We ran vdW-DF2 on MgCu2-type Al2Sc and found that its lattice parameter a is 7.628 Å. Experimentally, it has a = 7.58 Å (powder XRD).
When BiMn2O5 in Pbam is calculated with PBE+D3, the elastic stiffness c33 is 271 GPa, the elastic stiffness c44 is 79.1 GPa and the elastic stiffness c66 is 68.2 GPa.